DFT results

## CaTiF6 (C2/m)
DFT-PBEsol results
volume: 17.4 Å^3/atom
lab value: CaTiF6 (R-3m): volume = 16.99 Å³/atom (diffraction)

## NiPdAl$_2$ (P2$_1$)
DFT-r2SCAN results
volume: 13.3 Å^3/atom

## WC-type NbN (P-6m2)
SevenNet-0 (machine-learned potential) results
volume: 11.1 Å^3/atom
lab value: volume = 10.44 Å³/atom (diffraction)

## ordered Sc$_2$Te$_{2.75}$Se$_{0.25}$ (C2)
MACE-MPA-0 (machine-learned potential) results
volume: 30.2 Å^3/atom

## Ti$_2$FeIr (Fm-3m)
DFT-r2SCAN results
volume: 14.3 Å^3/atom

## ZrTiNbN$_3$ (I4mm)
DFT-PBEsol results
volume: 10.6 Å^3/atom

## Ba3SnTe4 (Pmm2)
DFT-r2SCAN results
volume: 42.1 Å^3/atom

## Nb$_4$Co$_6$GaGe (P-6m2)
DFT-PBEsol results
volume: 12.8 Å^3/atom

## BaY$_2$Se$_3$ (C2/m)
DFT-PBEsol results
volume: 26.2 Å^3/atom

## ordered SnTe$_{0.25}$Se$_{0.75}$ (Pm-3m)
DFT (LDA) results
volume: 27.5 Å^3/atom

## RuNi3GeSi3 (R3)
DFT-r2SCAN results
volume: 11.9 Å^3/atom

## Rb$_2$PdF$_6$ (Fm-3m)
DFT-HSE06 results
volume: 18.4 Å^3/atom
lab value: volume = 17.48 Å³/atom (diffraction)

## Zr$_2$NiS$_4$ (Cm)
r²SCAN+rVV10 results
volume: 19.1 Å^3/atom

## AuAg$_2$In$_4$ (P-1)
DFT-r2SCAN results
volume: 22.5 Å^3/atom

## Pt$_8$Zn$_4$Si$_3$Ge (Cm)
MACE-MPA-0 (machine-learned potential) results
volume: 16.1 Å^3/atom

## PbSnSSe (P21/m)
DFT-HSE06 results
volume: 27.7 Å^3/atom

## HfZrCo2Ni2In2 (P-4m2)
HSE12s results
remark: doubtful
volume: 16.4 Å^3/atom

## Cu3NiAl4 (P4/mmm)
optB88-vdW results
volume: 12.9 Å^3/atom

## KNaCdPbS$_4$ (C2)
DFT-r2SCAN results
volume: 27.5 Å^3/atom

## CdHg$_4$Se$_3$S$_2$ (P1)
Stillinger-Weber (force field) results
volume: 26.8 Å^3/atom

## K$_2$CuNbSe$_4$ (Fddd)
r²SCAN+rVV10 results
volume: 28.4 Å^3/atom

## SrAuN (P4/nmm)
DFT-PBEsol results
volume: 18.3 Å^3/atom

## Al6As5N (P31m)
DFT-r2SCAN results
volume: 20.1 Å^3/atom

## disodium peroxide (P6$_3$/mmc)
DFT-PBEsol results
volume: 12.4 Å^3/atom
lab value: NaO (P-62m): volume = 12.40 Å³/atom (diffraction)